Calculations on Sb2STe2 (space group Cm, No. 8) (at 1.5 GPa) with PBEsol+D3 (remark: doubtful: the gap is so narrow that the bands may be crossed or inverted) yield a theoretical E_g of 0.11 eV.

When GaAs (F-43m) is measured, the band gap is 1.42 eV (zincblende, 300 K, spectroscopic ellipsometry). Calculations on zinc-blende GaAs (space group F-43m) with GW (G0W0 from PBE) yield a theoretical E_g of 0.99 eV.

With PBE+D3, we obtain for a two-dimensional structure of magnesium thioaluminate (MgAl2S4) a theoretical E_g of 2.18 eV.

With LAK, we obtain for KMnP (space group P4/nmm, No. 129) (+3% (001) biaxial strain) (remark: not the ground state) a theoretical E_g of 0.00 eV.

With HSE06@PBE, we obtain for K2LiBiCl6 (space group P4/mmm, No. 123) a theoretical E_g of 2.17 eV.

With DFT-PBE, we obtain for GeAs2STe3 (space group Imm2, No. 44) (at 3 GPa) a theoretical E_g of 0.00 eV.

Calculations on In2GaAs3 (space group P3m1, No. 156) with DFT (r2SCAN) (remark: doubtful: the gap is so narrow that the bands may be crossed or inverted) yield a theoretical E_g of 0.07 eV.

With PBE+D3(BJ), we obtain for Al2NP (space group R3m) a theoretical E_g of 0.00 eV.

With HSE06@PBE, we obtain for a two-dimensional structure of ordered Sn0.5Ge0.5Bi2Se2Te2 (remark: doubtful: the step to a band edge, which was taken from another method's bands, may not hold here) a theoretical E_g of 0.33 eV.

As measured, PbSe0.5S0.5 (alloy, Fm-3m) has a band gap of 0.33 eV (300 K). With DFT (LDA), we obtain for ordered PbSe0.5S0.5 (space group P4/mmm, No. 123) a theoretical E_g of 0.25 eV.

Calculations on PbCaTi2O6 (space group I-42m, No. 121) with PBE0 yield a theoretical E_g of 3.75 eV.

With hybrid DFT (HSE06), we obtain for a two-dimensional structure of tungsten(IV) selenide (WSe2) (strained +2% along both in-plane axes) a theoretical E_g of 1.89 eV.

Calculations on a two-dimensional structure of ordered TiNCl0.75Br0.25 with hybrid DFT (HSE06) yield a theoretical E_g of 1.53 eV.

Measurements on BiSbSe2Te (phase not stated) find a band gap of 0.3 eV (single crystal, approximate, bulk gap of topological insulator). With PBEsol+D3, we obtain for BiSbSe2Te (space group R3m) a theoretical E_g of 0.22 eV.

Experiment gives SnTe (phase not stated) a band gap of 0.3 eV (4.2 K, direct, band order inverted at L). With AM05, we obtain for zinc-blende tin monotelluride (remark: doubtful: the gap is so narrow that the bands may be crossed or inverted) a theoretical E_g of 0.06 eV.

With DFT (r2SCAN), we obtain for AgAl4 (space group P-6m2) a theoretical E_g of 0.00 eV.

As measured, unstrained BaS (Fm-3m) has a band gap of 3.78 eV. Calculations on NaCl-type barium monosulfide (ε_[001] = +1%, uniaxial) with DFT (r2SCAN) yield a theoretical E_g of 2.52 eV.

In experiments on In0.4Ga0.6P (alloy, F-43m), the optical gap is 1.85 eV (continuous film 3-3.5 nm thick on GaP(111), ion-implanted and annealed, light absorption edge extrapolation). With DFT-PBEsol, we obtain for ordered In0.4Ga0.6P (space group R3m, No. 160) a theoretical E_g of 0.78 eV.

Calculations on KFeTe2 (space group C2/c) (+1.5% biaxial strain in the (010) plane) with hybrid DFT (HSE06) yield a theoretical E_g of 1.37 eV.

In experiments on ScCuS2 (P3m1) at ambient pressure, the band gap is 2.05 eV (powder, diffuse reflection spectroscopy). Calculations on ScCuS2 (space group P3m1, No. 156) (at 6 GPa) with GW (G0W0 from LDA) yield a theoretical E_g of 1.79 eV.

With DFT-PBEsol, we obtain for ordered Sc0.5In0.25Ga0.25N (space group P3m1, No. 156) a theoretical E_g of 1.30 eV.

With hybrid DFT (HSE06), we obtain for ordered Ca0.2Sr0.8 (space group R-3m, No. 166) a theoretical E_g of 0.00 eV.

Calculations on Ba2ScNbO6 (space group C2/m, No. 12) (lattice parameters set to Ba2NdNbO6 values) with PBEsol0 yield a theoretical E_g of 4.68 eV.

With DFT (LDA), we obtain for barium dicarbide (BaC2) (space group P6/mmm, No. 191) a theoretical E_g of 0.00 eV.

When unstrained MgGeO3 (Pbca) is measured, the optical gap is 5.68 eV (polycrystal, 295 K, diffuse reflectance). With DFT-PBE, we obtain for magnesium metagermanate (MgGeO3) (space group R32, No. 155) (+1.6% biaxial strain in (11-20), no Poisson relaxation) a theoretical E_g of 2.44 eV.

With PBE0@PBE, we obtain for a two-dimensional structure of MoSSe (strained +1% along both in-plane axes) a theoretical E_g of 2.73 eV.

With BLYP, we obtain for ordered CuS0.5Se0.5 (space group P3m1, No. 156) (-1.5% (0001) biaxial strain) a theoretical E_g of 0.00 eV.

Calculations on TiRuO4 (space group P-421m, No. 113) (+1% (100) biaxial strain) with DFT (LDA) yield a theoretical E_g of 0.00 eV.

Calculations on GaAl6NAs6 (space group Cm, No. 8) with HSE06@PBE yield a theoretical E_g of 1.38 eV.

Experiment gives GaN (P63mc) a band gap of 3.5 eV (2H, 2 K, gap at Gamma). Calculations on wurtzite gallium mononitride (space group P63mc, No. 186) with B3LYP yield a theoretical E_g of 3.63 eV.

In experiments on unstrained MgO (rock-salt, Fm-3m), the band gap is 7.8 eV (approximate). Calculations on MgO (space group Fm-3m) (-2.4% uniaxial strain along [111], other dimensions held) with DFT-PBE yield a theoretical E_g of 5.22 eV.

Calculations on NaLaTi2O6 (space group I-42m) with GW (G0W0 from PBE) yield a theoretical E_g of 3.45 eV.